SevenNet-0 (machine-learned potential) gives Al3Cu4Mo [P4/mmm] (at the lattice parameters of MoRu4Al3) a lowest optical phonon at the zone centre (negative if imaginary) of -82.72 cm⁻¹.

When unstrained Mg2GeO4 (Fd-3m) is measured, the refractive index is 1.769 (powder, at 589 nm, grain immersion in white light). DFT-r2SCAN predicts that Mg2GeO4 [P-3m1] (on the lattice of Mg2SiO4) has a lowest optical phonon at the zone centre (negative if imaginary) of 132.1 cm⁻¹, a mean electronic relative permittivity of 2.967, a long-wavelength refractive index (mean over directions) of 1.723 and a birefringence (extraordinary less ordinary index) of 0.048.

PET-OMAD-S (machine-learned potential) predicts that Mg3Hg2O5 [I4/mmm] has a lowest optical phonon at the zone centre (negative if imaginary) of 24.86 cm⁻¹.

PET-MAD-S 1.6 (machine-learned potential) gives NW2 [P6_3/mmc] (+4.5% (10-10) biaxial strain, out-of-plane dimension fixed) a lowest optical phonon at the zone centre (negative if imaginary) of 71.34 cm⁻¹.